| Formula | Space group | System | Functional | Result | measured |
|---|---|---|---|---|---|
| NaSbBr4 | P2/c | - | r²SCAN+rVV10 | volume 32.5 Å3/atom | - |
| HfNi6Si4 | P-6m2 | (30-31)-oriented surface, non-spin-polarized | DFT (r2SCAN) | specific surface energy 1.99 J/m2 | - |
| Ni3SiB | C2/m | (201)-oriented surface, non-spin-polarized | DFT (r2SCAN) | work function φ 5.00 eV | - |
| Sn3O4 | P21/c | - | hybrid DFT (HSE06) | theoretical bandgap energy 2.69 eV | Sn3O4 (P21/c): band gap = 2.61 eV (nanostructure, diffuse reflectance) |